Calculated properties

At the DFT (PBE) level, Ta<sub>5</sub>Ge<sub>3</sub> (P6<sub>3</sub>/mcm) (remark: doubtful) shows an average DOS within approximately ±0.4 eV of the Fermi level of 0.634 states/eV per atom. According to DFT (PBEsol), MgZn<sub>2</sub>S<sub>2</sub>Te (Imm2) has a calculated lowest direct bandgap of 1.103 eV. According to PET-OMat-S (machine-learned potential), hcp Ru (P63/mmc) (at 4 GPa) has a cell volume per atom of 13.6 Å³/atom. In the lab, Ru (P63/mmc) at ambient pressure shows a volume of 13.57 Å³/atom (diffraction). According to DFT-LDA, Cs4SnS4 (P-43m) has a cell volume per atom of 34.2 Å³/atom. According to SCAN, Co<sub>4</sub>NiSi<sub>10</sub> (R-3m) ([1-100]–[0001] shear strain: +4.5%) has a calculated E<sub>g</sub> of 0.00 eV. According to SevenNet-0 (machine-learned potential), Re2MoO9 (Cmmm) (remark: without LO-TO splitting) has a highest-frequency Γ mode without LO–TO splitting of 728 1/cm. According to r2SCAN meta-GGA, ordered Si<sub>0.5</sub>Ge<sub>0.25</sub>Sn<sub>0.25</sub> (Pm) has a frequency of the lowest Γ-point optical mode (negative values denote imaginary frequencies) of 46.78 1/cm. According to DFT (PBE), ordered InGa<sub>0.5</sub>Al<sub>0.5</sub>Se<sub>3</sub> (P-6m2) has a compression modulus of 57 GPa. At the DFT (PBE) level, YAlO<sub>3</sub> (R32) shows a calculated E<sub>g</sub> of 4.27 eV. At the DFT (PBEsol) level, ordered Hf<sub>0.5</sub>Zr<sub>0.5</sub>O<sub>2</sub> (P-4m2) (uniaxial [001] strain of -2%) shows an average transverse strain of 0.232 %. According to DFT (PBE), rhodochrosite (MnCO3) (R-3c) (spins alternating (0001) planes) has a cell volume per atom of 10.6 Å³/atom. As measured, MnCO3 (R-3c) has a volume of 10.32 Å³/atom (diffraction). According to DFT (PBE), C49 TiSi<sub>2</sub> (uniaxial [010] strain of -2%) has an a of 3.566 Å, a b of 13.31 Å, a unit cell dimension c of 3.591 Å, a density of 4.056 g/cm3, an average nearest-neighbor distance of 2.510 Å and a shortest bond length from Ti to its first coordination sphere of 2.591 Å. When TiSi2 (Cmcm) is measured, a = 3.55, b = 13.49, c = 3.55 Å (film, X-ray diffraction, on the paper's own axes). When unstrained TiSi2 (C49, Cmcm) is measured, the density is 3.85 g/cm³ (X-ray). At the r2SCAN+rVV10 level, a 2D slab of H<sub>2</sub>FeO<sub>2</sub> (biaxial in-plane strain ε = +0.5%) shows a maximum site-projected spin moment of 3.677 μB. At the SCAN level, Bi-I shows a cell volume per atom of 35.2 Å³/atom. Experimentally, Bi (R-3m) has a volume of 35.38 Å³/atom (diffraction). At the DFT (PBEsol) level, HfSnS<sub>4</sub> (P2<sub>1</sub>/m) (at the lattice parameters of HfTiS<sub>4</sub>) (remark: without LO-TO splitting) shows a highest-frequency Γ mode without LO–TO splitting of 381 1/cm. At the r2SCAN meta-GGA level, CoPd2Si6 (I4/mmm) shows an average DOS within approximately ±0.2 eV of the Fermi level of 0.182 states/eV per atom. According to r2SCAN meta-GGA, SiO2 (P6222) (+2% biaxial strain in the (10-10) plane, other dimensions held) has an average nearest-neighbor distance of 1.624 Å, a shortest bond length from O to its first coordination sphere of 1.623 Å and a longest center-to-vertex distance in the O coordination polyhedron of 1.627 Å. At the DFT (PBE) level, ordered Ga<sub>0.5</sub>Al<sub>0.5</sub>N (P3m1) (biaxial ε<sub>∥</sub> = +0.75%, (0001) plane) shows a total energy per atom referenced to zero strain of 1.584 meV/atom and a mean in-plane normal stress in the tension-positive convention of 3.118 GPa. At the DFT (PBEsol) level, fcc In shows an a of 4.674 Å, a density of 7.470 g/cm3 and an average nearest-neighbor distance of 3.305 Å. In experiments on In (distorted ccp, I4/mmm), the density is 7.31 g/cm³. At the DFT (PBE) level, Co<sub>2</sub>CuAl (P4/mmm) shows an average DOS within approximately ±0.2 eV of the Fermi level of 1.208 states/eV per atom, a ⟨v<sub>F</sub>⟩ of 1.949 10⁵ m/s, a spin polarization around the Fermi energy of -73.06 % and a maximum site-projected spin moment of 0.647 μB. According to DFT (PBEsol), Pb2ZrSnO6 (Amm2) (+2% biaxial strain in the (001) plane, other dimensions held) has a CBM effective mass of 0.35 mₑ. According to PET-OMAD-S (machine-learned potential), In<sub>2</sub>GaPAs<sub>2</sub> (P3m1) (remark: without LO-TO splitting) has a highest-frequency Γ mode without LO–TO splitting of 336 1/cm. According to r2SCAN meta-GGA, Pb3Ge5 (Pmm2) has a density of 6.956 g/cm3, an average nearest-neighbor distance of 2.605 Å, an a of 4.365 Å, a b of 8.543 Å, a unit cell dimension c of 6.305 Å and a ⟨d<sub>NN</sub>⟩ (Pb site, 4-fold coordination) of 2.789 Å. According to DFT (PBE), KSbN<sub>2</sub>O<sub>8</sub> (R-3) (biaxial ε<sub>∥</sub> = +1.5%, (0001) plane) has a total energy per atom referenced to zero strain of 1.909 meV/atom and a mean in-plane normal stress in the tension-positive convention of 1.735 GPa.